| crystal | symmetry | system | observed | method | volume [Å³ per atom] |
|---|---|---|---|---|---|
| B6 La1 | Pm-3m, cubic | external pressure of 5 GPa | B6 La1 (Pm-3m) at ambient pressure: volume = 10.26 Å³/atom (diffraction) | PET-MAD-S 1.6 (machine-learned potential) | 10.0 |
| ZrSiO4 | P-3m1 | - | ZrSiO4 (I41/amd): volume = 10.88 Å³/atom (diffraction) | SevenNet-0 (machine-learned potential) | 23.0 |
| Al1 B5 N5 P1 | P3m1, trigonal | external pressure of 6 GPa | - | PBE+D3(BJ) | 8.5 |
| Mn1 S2 Zn1 | Cm, monoclinic | biaxially strained by +1% in the (010) plane | - | PBEsol | 19.7 |